Calculated properties

At the PBE level, B2 NiSi (Pm-3m) shows a near-Fermi-level density of states (DOS, window half-width ≈ 0.2 eV) of 0.334 states/eV per atom and a mean Fermi velocity ⟨vF⟩ of 6.679 10⁵ m/s. According to PBE+D3(BJ), HfSnS3Se (#8) ((001) biaxial strain, ε = -1%) (remark: doubtful) has a near-Fermi-level density of states (DOS, window half-width ≈ 0.2 eV) of 0.118 states/eV per atom. According to PBE, BaCaRu2O6 (#121) (at the lattice parameters of SrCaRu2O6) has a near-Fermi-level density of states (DOS, window half-width ≈ 0.2 eV) of 0.447 states/eV per atom, a spin polarization P close to the Fermi level of -36.37 % and a highest spin magnetic moment among all atomic sites of 1.276 Bohr magnetons. According to PBEsol, BaAl2SnO6 (P4/mmm) (at 8 GPa) (remark: doubtful) has a near-Fermi-level density of states (DOS, window half-width ≈ 0.2 eV) of 0.128 states/eV per atom. According to r2SCAN, Mo2Re2ZnAl (#8) has a near-Fermi-level density of states (DOS, window half-width ≈ 0.2 eV) of 0.532 states/eV per atom. According to PBEsol, Pd2Sn (#194) (pressurized to 10 GPa) has a near-Fermi-level density of states (DOS, window half-width ≈ 0.2 eV) of 0.393 states/eV per atom. At the PBEsol level, CoNi3GeSi3 (Pm) (+2% biaxial strain in the (001) plane, other dimensions held) (remark: doubtful: the average over energy may be far from the value at the Fermi level itself, and can even change the other way) shows a near-Fermi-level density of states (DOS, window half-width ≈ 0.2 eV) of 0.298 states/eV per atom. At the r2SCAN+D3(BJ)-ATM level, VNCl (#65) (pressurized to 4 GPa) shows a near-Fermi-level density of states (DOS, window half-width ≈ 0.2 eV) of 0.196 states/eV per atom, a spin polarization P close to the Fermi level of 47.06 % and a highest spin magnetic moment among all atomic sites of 0.954 Bohr magnetons. According to LAK, Ta2WTiSi4 (Pmm2) has a near-Fermi-level density of states (DOS, window half-width ≈ 0.2 eV) of 0.396 states/eV per atom. According to RPBE, AgAu2Ga (#216) has a near-Fermi-level density of states (DOS, window half-width ≈ 0.2 eV) of 0.315 states/eV per atom and a mean Fermi velocity ⟨vF⟩ of 9.936 10⁵ m/s. At the PBE level, Ni2AgGe (#225) shows a near-Fermi-level density of states (DOS, window half-width ≈ 0.2 eV) of 0.577 states/eV per atom and a mean Fermi velocity ⟨vF⟩ of 5.702 10⁵ m/s. At the PBEsol level, FePtPdNi (Pmmm) (-1% uniaxial strain along [001]) shows a near-Fermi-level density of states (DOS, window half-width ≈ 0.2 eV) of 0.829 states/eV per atom, a mean Fermi velocity ⟨vF⟩ of 3.036 10⁵ m/s, a spin polarization P close to the Fermi level of -56.67 % and a highest spin magnetic moment among all atomic sites of 3.274 Bohr magnetons. At the MS2 level, L10 PtZn (#123) (pressurized to 9 GPa) shows a near-Fermi-level density of states (DOS, window half-width ≈ 0.2 eV) of 0.212 states/eV per atom and a mean Fermi velocity ⟨vF⟩ of 11.80 10⁵ m/s. According to PBE, BaNbMnBi2 (I-4m2) has a near-Fermi-level density of states (DOS, window half-width ≈ 0.2 eV) of 0.552 states/eV per atom, a spin polarization P close to the Fermi level of -39.91 % and a highest spin magnetic moment among all atomic sites of 3.712 Bohr magnetons. According to r2SCAN, Pt2Si (I4/mmm) (+1% biaxial strain in the (001) plane) has a near-Fermi-level density of states (DOS, window half-width ≈ 0.2 eV) of 0.280 states/eV per atom, a mean Fermi velocity ⟨vF⟩ of 9.481 10⁵ m/s, an E_strained − E_unstrained of 2.869 meV/atom and a mean in-plane stress σ∥ (positive = tensile) of 2.869 GPa. At the PBE level, Fe3Co5 (#25) (+1.5% strain along [001], no Poisson relaxation) shows a near-Fermi-level density of states (DOS, window half-width ≈ 0.2 eV) of 0.868 states/eV per atom, a spin polarization P close to the Fermi level of -64.56 %, a highest spin magnetic moment among all atomic sites of 2.770 Bohr magnetons, an E_strained − E_unstrained of 2.779 meV/atom and a σ_uniaxial (tensile > 0) of 5.143 GPa. At the rev-vdW-DF2 level, CoSnH3 (#63) (pressurized to 4 GPa) shows a near-Fermi-level density of states (DOS, window half-width ≈ 0.2 eV) of 0.384 states/eV per atom. At the revTPSS level, In2O (#224) shows a near-Fermi-level density of states (DOS, window half-width ≈ 0.2 eV) of 0.511 states/eV per atom. At the PBEsol level, InTe (Fm-3m) (-3.6% biaxial strain in the (001) plane) shows a near-Fermi-level density of states (DOS, window half-width ≈ 0.2 eV) of 0.348 states/eV per atom, an E_strained − E_unstrained of 26.34 meV/atom and a mean in-plane stress σ∥ (positive = tensile) of -4.332 GPa. At the PBEsol level, SnZnTe2 (R-3m) (at 4 GPa) shows a near-Fermi-level density of states (DOS, window half-width ≈ 0.2 eV) of 0.322 states/eV per atom and a mean Fermi velocity ⟨vF⟩ of 8.849 10⁵ m/s. According to PBE, 1T-PdTe2 has a near-Fermi-level density of states (DOS, window half-width ≈ 0.2 eV) of 0.502 states/eV per atom. At the PBE level, ScTaIn2As2 (#22) ((001) biaxial strain, ε = +0.75%) shows a near-Fermi-level density of states (DOS, window half-width ≈ 0.2 eV) of 0.477 states/eV per atom. At the WC level, NbTiSiGe (Pmmm) shows a near-Fermi-level density of states (DOS, window half-width ≈ 0.2 eV) of 0.612 states/eV per atom and a mean Fermi velocity ⟨vF⟩ of 4.589 10⁵ m/s. At the PW91 level, KErH2 (#164) shows a near-Fermi-level density of states (DOS, window half-width ≈ 0.2 eV) of 0.643 states/eV per atom, a mean Fermi velocity ⟨vF⟩ of 1.586 10⁵ m/s, a spin polarization P close to the Fermi level of -63.43 % and a highest spin magnetic moment among all atomic sites of 3.035 Bohr magnetons. At the PBE level, TaNb2WC4 (#160) shows a near-Fermi-level density of states (DOS, window half-width ≈ 0.2 eV) of 0.355 states/eV per atom. According to WC, B2 VRu has a near-Fermi-level density of states (DOS, window half-width ≈ 0.2 eV) of 1.481 states/eV per atom and a mean Fermi velocity ⟨vF⟩ of 3.262 10⁵ m/s. At the LDA level, Hf2Zr2C3N (R3m) shows a near-Fermi-level density of states (DOS, window half-width ≈ 0.2 eV) of 0.161 states/eV per atom. At the PBE level, HfZrV2Si4 (#25) (at the lattice parameters of HfZrTi2Si4) shows a near-Fermi-level density of states (DOS, window half-width ≈ 0.2 eV) of 0.536 states/eV per atom. At the LAK level, WAu (#221) shows a near-Fermi-level density of states (DOS, window half-width ≈ 0.2 eV) of 1.179 states/eV per atom and a mean Fermi velocity ⟨vF⟩ of 3.777 10⁵ m/s. Measurements on Nd2O3 (P-3m1) find an ordered moment of 1.87 μB (trigonal A-type, ceramic, for Nd, 0.28 K, neutron powder diffraction). According to PBE, Nd2O3 (P-3m1) has a near-Fermi-level density of states (DOS, window half-width ≈ 0.2 eV) of 4.385 states/eV per atom, a spin polarization P close to the Fermi level of 100 % and a highest spin magnetic moment among all atomic sites of 2.986 Bohr magnetons. At the LDA level, CuInSn2O6 (Amm2) shows a near-Fermi-level density of states (DOS, window half-width ≈ 0.2 eV) of 0.306 states/eV per atom, a spin polarization P close to the Fermi level of -86.01 % and a highest spin magnetic moment among all atomic sites of 0.154 Bohr magnetons. According to PBE, PtCu2Al3 (#123) (strained +2.25% in shear between [001] and [100]) has a near-Fermi-level density of states (DOS, window half-width ≈ 0.2 eV) of 0.259 states/eV per atom.